HSE06 gives BaO in P4₂/mnm a theoretical band gap of 2.82 eV. Experiment gives BaO (cubic, Fm-3m) a band gap of 3.8 eV (300 K).

r2SCAN gives InGaAlP₃ in P6₃mc a theoretical band gap of 1.41 eV.

DD-r2SCANH predicts that Ag₂Ga₂SSe₃ in C2 ((001) in-plane biaxial strain of +1.6%, no out-of-plane cell relaxation) has a theoretical band gap of 1.70 eV.

r2SCAN0 gives Si in P2₁/m a theoretical band gap of 1.59 eV. Experimentally, Si (diamond, Fd-3m) has a band gap of 1.11 eV (298 K).

GAM predicts that MgO2 in Pa-3 (-4.5% biaxial strain in the (001) plane, other dimensions held) has a theoretical band gap of 4.41 eV. As measured, MgO2 (Pa-3) has an optical gap of 4.41 eV (nanostructure, UV-Vis absorption).

HSE06 predicts that MgB₂Se₄ in I4/m has a theoretical band gap of 2.18 eV.

r2SCAN gives CaNi₂SiAs in I4mm a theoretical band gap of 0.00 eV.

DD-r2SCANH predicts that Ag₃AlGa₂O₆ in C2/m (+1% axial strain in the [001] direction) has a theoretical band gap of 2.79 eV.

LDA predicts that Cs₄InF₅ in I4 has a theoretical band gap of 3.48 eV.

PBEsol predicts that InGa₄P₄Sb in R3m (+2.25% [11-20]/[1-100] shear strain) has a theoretical band gap of 0.00 eV.

rSCAN predicts that TaNbW₈Mo₂ in Cm has a theoretical band gap of 0.00 eV.

rVV10 predicts that NbOIBr₂ in C2 has a theoretical band gap of 1.13 eV.

DD-PBE0 predicts that BeS in P-3m1 (-2% biaxial strain in the (0001) plane) has a theoretical band gap of 5.15 eV. In experiments on unstrained BeS (F-43m), the band gap is 5.5 eV.

LDA predicts that SrCaNBr in P6₃mc has a theoretical band gap of 2.16 eV.

PBEsol+U gives ZnCrF6 in R-3 (-1.2% uniaxial strain along [0001]) a theoretical band gap of 1.36 eV.

PBEsol predicts that PtZnF₆ in R-3 has a theoretical band gap of 2.05 eV.

HSE06 gives W2Nb in Cmcm (+1.2% biaxial strain in the (100) plane) a theoretical band gap of 0.00 eV.

r2SCAN-L gives GeSiC in P3m1 (under 6 GPa pressure) a theoretical band gap of 0.00 eV.

rSCAN predicts that TiRuW₂N₄ in Pmm2 (cell parameters taken from TiNbW₂N₄) has a theoretical band gap of 0.00 eV.

HISS gives KGaO2 in Pna21 (on the lattice of KAlO2) a theoretical band gap of 6.24 eV.

HSE06 gives ScPt₂Ag in P4/mmm (cell parameters taken from ScPt₂Zn) a theoretical band gap of 0.00 eV.

LDA predicts that ZnHg₅Se₄Te₂ in P3m1 has a theoretical band gap of 0.00 eV.

HSE06 gives Eu2Ag2Al in Immm a theoretical band gap of 0.00 eV.

HSE12s gives MnSiAl in P4₂/mmc a theoretical band gap of 0.00 eV.

r2SCAN predicts that InGaAl₃N₅ in R3m (-1.5% (0001) biaxial strain) has a theoretical band gap of 1.60 eV.

HISS+SOC predicts that InAl₂SbAs₂ in Immm has a theoretical band gap of 0.00 eV.

PBEsol0 predicts that NaSrTeI in R3m (cell parameters taken from NaCaTeI) has a theoretical band gap of 3.83 eV.

TPSSh gives BeAg2TiS4 in I-42m (-3% uniaxial strain along [100], other dimensions held) a theoretical band gap of 1.66 eV.

HSEsol predicts that LaAgCdP₂ in P3m1 has a theoretical band gap of 1.11 eV.

HSE06 predicts that MoSiGe in P3₂12 has a theoretical band gap of 0.49 eV.

HSE06 gives In₃Ga₂P₂Sb₃ in C2 (-1.6% (010) biaxial strain) a theoretical band gap of 0.87 eV.

rVV10 predicts that NiO₂ in P6₃mc (+1.5% (0001) biaxial strain) (remark: doubtful: it relaxed to a cell whose proportions differ from the given one's by over 8%) has a theoretical band gap of 0.68 eV.